Mg₂SnSi(SO₄)₆ (space group R3, #146) was studied in r2SCANh, where its net magnetic moment equals 0.00 μB/atom.
Mn2ZnN (space group Cmcm) was studied in r²SCAN, where its net magnetic moment equals 0.00 μB/atom.
Within r2SCAN+rVV10, ScNi2In (space group Fm-3m) is found to have a net magnetic moment of 0.00 μB/atom.
Ag₂SiP₂ (space group I-42d, #122) was studied in HSE06, where its net magnetic moment equals 0.00 μB/atom.
CrGeTe₃ (space group R-3, #148) was studied in r2SCAN+rVV10, where its net magnetic moment equals 0.60 μB/atom. In the lab, it shows a net moment of 0.6 μB/atom (roughly, at 2 K, by SQUID magnetometry, on a single crystal).
Within HSE06, K₂Ti₂O₅ (space group C2/m, #12) is found to have a net magnetic moment of 0.00 μB/atom.
Within r²SCAN, Zr₃InC (space group Cmcm, #63) is found to have a net magnetic moment of 0.00 μB/atom.
Within r²SCAN, Ca2Zn5Si (space group Cmcm) is found to have a net magnetic moment of 0.00 μB/atom.
Within r2SCAN+rVV10, ScAlO₃ perovskite (space group Pnma, #62) is found to have a net magnetic moment of 0.00 μB/atom.
Na2O (space group Fm-3m) was studied in HSE06, where its net magnetic moment equals 0.00 μB/atom.
Within r²SCAN, Y₇CoAl₂₄O₄₈ (space group C2, #5) (remark: the magnetic order is undecided) is found to have a net magnetic moment of 0.05 μB/atom.
Within GGA-PBEsol, SnV₄O₁₂ (space group C2/c, #15) is found to have a net magnetic moment of 0.00 μB/atom.